Simulation summary

GaV4S8 in F-43m, on the r2SCAN structure | HSE06 | calculated band gap Eg 0.26 eV [lab value: band gap 0.26 eV (cubic lacunar spinel, single crystal, 300 K, infrared reflectivity)]
3C-SiC in F-43m | r²SCAN0 | compression modulus 241 GPa [lab value: bulk modulus 211 GPa (B3, derived from elastic constants)]